DFT results

Experiment gives GeO2 (phase not stated) at ambient pressure a density of 4.228 g/cm³ (given as specific gravity). When pyrite-type GeO2 (at 6 GPa) is calculated with GGA-PBEsol, the lattice parameter a is 4.676 Å, the mass density is 6.797 g/cm³, the avg. NN distance rNN is 1.911 Å, the d_min(Ge–first shell) is 1.911 Å, the maximum distance from Ge to its first-shell neighbors is 1.911 Å and the change in cell volume is -2.193 %.
When Mg2CdZnO4 in R-3m is calculated with GGA-PBEsol, the lattice parameter a is 3.072 Å, the lattice parameter c is 30.38 Å, the mass density is 5.825 g/cm³ and the avg. NN distance rNN is 2.149 Å.
We ran PBE+U on VCoMgO4 in No. 62 and found that its lattice parameter a is 9.419 Å, its lattice parameter b is 2.938 Å and its lattice parameter c is 10.29 Å.
We ran GGA-PBEsol on PtZr in No. 63 and found that its lattice parameter a is 3.393 Å, its lattice parameter b is 10.31 Å, its lattice parameter c is 4.275 Å, its mass density is 12.72 g/cm³ and its avg. NN distance rNN is 2.753 Å.
When Ti2ZrNbSi4 in No. 47 (+0.8% uniaxial strain parallel to [001]) is calculated with GGA-PBEsol, the lattice parameter a is 3.616 Å, the lattice parameter b is 4.442 Å, the lattice parameter c is 7.645 Å, the mass density is 5.303 g/cm³, the avg. NN distance rNN is 2.600 Å and the d_min(Nb–first shell) is 2.684 Å.
We ran GGA-PBE on NbTaLi2O6 in No. 146 (+1.6% uniaxial strain parallel to [0001]) and found that its lattice parameter a is 5.168 Å, its lattice parameter c is 14.18 Å, its mass density is 5.828 g/cm³, its avg. NN distance rNN is 1.939 Å, its d_min(Ta–first shell) is 1.910 Å and its maximum distance from Ta to its first-shell neighbors is 2.128 Å.
We ran GGA-PBEsol on Al2LuYO6 in No. 164 (at 5 GPa) and found that its lattice parameter a is 3.367 Å, its lattice parameter c is 11.29 Å, its mass density is 6.197 g/cm³ and its avg. NN distance rNN is 1.910 Å.
We ran GGA-PBEsol on AlInGaScO6 in No. 8 (+1.6% uniaxial strain parallel to [010]) and found that its lattice parameter a is 12.72 Å, its lattice parameter b is 3.222 Å, its lattice parameter c is 5.930 Å, its mass density is 4.924 g/cm³, its avg. NN distance rNN is 1.869 Å and its d_min(Ga–first shell) is 1.831 Å.
When TaNBr in Cmmm is calculated with GGA-PBE, the lattice parameter a is 6.763 Å, the lattice parameter b is 9.748 Å, the lattice parameter c is 3.183 Å, the mass density is 8.701 g/cm³, the avg. NN distance rNN is 2.248 Å and the d_min(Ta–first shell) is 2.025 Å.
We ran GGA-PBEsol on Ni4ErY3Sb4 in No. 215 and found that its lattice parameter a is 6.270 Å, its mass density is 7.787 g/cm³ and its avg. NN distance rNN is 2.715 Å.
When SnHfPb2O6 in No. 123 (at 8 GPa) is calculated with GGA-PBEsol, the lattice parameter a is 4.045 Å, the lattice parameter c is 8.024 Å, the mass density is 10.21 g/cm³, the avg. NN distance rNN is 2.176 Å, the d_min(Hf–first shell) is 2.018 Å and the maximum distance from Hf to its first-shell neighbors is 2.023 Å.
In experiments on unstrained Zn2SrGe2 (I4/mmm), a = 4.37, c = 10.61 Å. When Zn2SrGe2 in No. 139 (biaxially strained by -2% in the (001) plane) is calculated with r²SCAN, the lattice parameter a is 4.298 Å, the lattice parameter c is 10.72 Å, the mass density is 6.098 g/cm³, the avg. NN distance rNN is 2.709 Å, the d_min(Sr–first shell) is 3.298 Å and the maximum distance from Sr to its first-shell neighbors is 3.435 Å.